First-principles data

Fe₆PtGe (space group P4/mmm, no. 123), -0.8% uniaxial strain along [001] by SevenNet-l3i5 (machine-learned potential) (remark: doubtful: it relaxed to a cell whose proportions differ from the given one's by over 8%) => V/N 12.8 Å3/atom
ScAlN₂ (space group C2/m, no. 12) by SevenNet-0 (machine-learned potential) => V/N 11.7 Å3/atom
GeSn₃O₈ (space group Immm, no. 71) by WC => V/N 11.9 Å3/atom
NdFeO₃ (neodymium orthoferrite) (space group Pm-3m, no. 221), at 5 GPa by PET-OMat-S (machine-learned potential) (remark: not the ground state) => V/N 11.1 Å3/atom; vs observed: NdFeO3 (Pnma) at ambient pressure: volume 11.82 Å³/atom (293 K, diffraction)
WNbO₄ (space group Cmmm, no. 65), -0.5% uniaxial strain along [010] by DFT (LDA) => V/N 11.1 Å3/atom
Mg₂YTaO₆ (space group P4/mmm, no. 123) by SevenNet-l3i5 (machine-learned potential) => V/N 14.1 Å3/atom
Cd2WMoO8 (space group P2), +2.4% uniaxial strain along [001] by DFT-PBEsol => V/N 12.5 Å3/atom
BaSrZrTiO₆ (space group I-4, no. 82) by rigid-ion Morse (force field) (remark: doubtful) => V/N 13.4 Å3/atom
PtNi₃Si₄ (space group Pm, no. 6), -1.5% uniaxial strain along [010] by DFT-PBE => V/N 13.0 Å3/atom
WOS (space group Cmmm, no. 65) by DFT-PBE => V/N 14.6 Å3/atom
HfGeSi₄O₁₂ (space group C2, no. 5), at 3 GPa by PET-OMAD-S+D3(BJ) (machine-learned potential) => V/N 12.2 Å3/atom
TaRuPtCo (space group Pmmm, no. 47), at 7.5 GPa by vdW-DF-cx => V/N 13.6 Å3/atom
CoAgAl (space group F-43m, no. 216) by DFT-PBEsol (remark: not the ground state) => V/N 16.5 Å3/atom
H₂CoO₂ (space group Cm, no. 8) by DFT-PBEsol => V/N 7.3 Å3/atom
Sn2Mo2Se3Te5 (space group P3m1) by rev-vdW-DF2 => V/N 26.0 Å3/atom
InB₄Ge (space group Pmmm, no. 47) by MACE-MPA-0 (machine-learned potential) => V/N 11.1 Å3/atom